DFT results

Be3BrF5 [P1] by r2SCAN => volume 14.2 Å³ per atom
monoclinic RbRuBrF5 [#11] by r²SCAN+rVV10 => volume 17.2 Å³ per atom
trigonal Ba3Dy4O9 [#143] by r2SCAN => volume 17.1 Å³ per atom; vs lab value: Ba3Dy4O9 (R3): volume 17.13 Å³/atom (diffraction)
alpha-cristobalite silica [#92] by PBE => volume 15.3 Å³ per atom; vs lab value: volume 14.27 Å³/atom (diffraction)